DFT results

In the lab, Sb (A7, R-3m) at ambient pressure shows a = 4.3, c = 11.24 Å (hexagonal axes). In the lab, Sb (R-3m) at ambient pressure shows a density of 6.69 g/cm³ (300 K). Calculations on A7 elemental antimony (under 6 GPa pressure) with PBE yield a lattice constant a of 4.270 Å, a lattice constant c of 10.67 Å, a density of 7.199 g/cm³, a mean distance to the nearest neighbour of 2.914 Å, a shortest distance from Sb to its first shell of neighbours of 2.914 Å and a longest distance from Sb to its first shell of neighbours of 2.914 Å. Calculations on BaSrHf₂O₆ (space group R3m, No. 160) with PBEsol (remark: doubtful) yield an energy of formation of -3.40 eV per atom. Calculations on ordered HgSe₀.₇₅Te₀.₂₅ (space group Pmm2, No. 25) with Stillinger-Weber (force field) yield a volume of 29.5 Å³ per atom. With PBEsol, we obtain for CdVO₃ (space group P4mm, No. 99) (in the PbVO₃ lattice) (remark: without LO-TO splitting) a top optical phonon of 829 cm⁻¹. With MACE-MPA-0+D3(BJ) (machine-learned potential), we obtain for a freestanding sheet of gallium monoselenide (biaxially strained in plane by +1.2%) (remark: without LO-TO splitting) a top optical phonon of 284 cm⁻¹. Calculations on RuPb2 (space group P42/mnm) with PBEsol yield a volume of 25.5 Å³ per atom. With PBE, we obtain for AuIn₄ (space group Ccce, No. 68) ((001) plane strained biaxially by -0.75%) a density of states within about 0.2 eV of the Fermi level of 0.404 states/eV per atom, an energy relative to the unstrained cell of 0.650 meV/atom and a mean in-plane stress, positive in tension of -0.543 GPa. With PBE, we obtain for KTiOTe (space group Pmm2) (+2% biaxial strain in the (010) plane, other dimensions held) a net moment of 0.27 μB per atom. When unstrained Ge2SSe (alloy, Pnma) is measured, the smallest direct gap is 1.38 eV (polarised absorption and photoreflectance). Calculations on Ge2SSe (space group Pmn21) (+2.4% shear strain between [100] and [001]) with HSE06@PBE yield a calculated smallest direct gap of 1.701 eV. In the lab, PtS2 (P-3m1) shows a volume of 18.26 Å³/atom (diffraction). With LDA, we obtain for platinum disulphide (space group P3̄m1, No. 164) a volume of 16.5 Å³ per atom. Calculations on ScNbO4 (space group P-4m2) with r²SCAN yield a volume of 10.6 Å³ per atom. Calculations on TaNb₂N₃ (space group Immm, No. 71) with r²SCAN yield a calculated band gap of 0.00 eV. With r2SCAN+rVV10, we obtain for ordered WSe₁.₅Te₀.₅ (space group P3̄m1, No. 164) (shear strain of +3.6% between the [11̄00] and [112̄0] directions) a calculated band gap of 0.77 eV. With PBE, we obtain for Al₂NP (space group P3m1, No. 156) a volume of 15.2 Å³ per atom. With LDA, we obtain for a sheet of NbTe2 a work function of 4.88 eV. Calculations on Cd₂Hg₂ZnTe₅ (space group R3m, No. 160) (+1.5% biaxial strain in (0001), no Poisson relaxation) with MACE-MPA-0 (machine-learned potential) yield an energy relative to the unstrained cell of 4.028 meV/atom and a mean in-plane stress, positive in tension of 1.179 GPa. Calculations on Hf₃NbN₄ (space group R3̄m, No. 166) with WC yield a density of states within about 0.2 eV of the Fermi level of 0.342 states/eV per atom. With PBEsol, we obtain for LiLaMo₂O₈ (space group I4̄, No. 82) (under 8 GPa pressure) (remark: doubtful) a mean electron mass of 5.35 electron masses. With PBEsol, we obtain for Mn₂Fe₃ (space group Fmmm, No. 69) ((001) plane strained biaxially by -2.4%) a volume of 10.3 Å³ per atom. Calculations on RuIrAgCu (space group P3m1, No. 156) with LDA (remark: doubtful: it includes the strain energy of another functional's geometry) yield an energy of formation of 0.23 eV per atom. With r²SCAN, we obtain for Pb2Cd2SnTe5 (space group R3m) a calculated band gap of 0.00 eV. With PBEsol, we obtain for Cs₄LiAgV₂O₈ (space group Cm, No. 8) (uniaxial strain ε = +1.5% along [100]) a longest distance from Li to its first shell of neighbours of 2.056 Å and a mean transverse strain of -0.471 %. Calculations on Sc₂Al₃BN₆ (space group P3m1, No. 156) with PBE yield a mean electron mass of 0.69 electron masses. Calculations on AgCu₂Sn (space group Pm, No. 6) with LDA yield a shortest distance from Cu to its first shell of neighbours of 2.560 Å and a longest distance from Cu to its first shell of neighbours of 3.108 Å. With RPBE, we obtain for Co2RuSi (space group Fm-3m) a net moment of 1.01 μB per atom. Calculations on In2SeS (space group Pnma) with r2SCAN+rVV10 (remark: doubtful: it includes the strain energy of another functional's geometry) yield an energy of formation of -0.69 eV per atom. Experiment gives AlN (P63mc) a volume of 10.43 Å³/atom (diffraction). Calculations on wurtzite AlN (space group P63mc) with SevenNet-l3i5 (machine-learned potential) yield a volume of 10.6 Å³ per atom. With vdW-DF2, we obtain for tritin tetranitride (space group I4̄3d, No. 220) (remark: doubtful: it includes the strain energy of another functional's geometry) an energy relative to the P63/m structure of 8.93 meV/atom. Calculations on NbMoN₂ (space group P3̄m1, No. 164) with r²SCAN yield an energy of formation of -0.85 eV per atom. With LDA, we obtain for HfSnS₄ (space group P3̄m1, No. 164) an elastic constant C33 of 41.50 GPa, an elastic constant C44 of 11.69 GPa and a Poisson's ratio (Hill average) of 0.231. Calculations on Sb3AsS3 (space group R3m) with PBEsol yield a hole mass (harmonic mean over directions) of 1.046 m_e. With PBE, we obtain for pre-perovskite lead(II) titanate (space group I4/m, No. 87) a mean electron mass of 1.11 electron masses.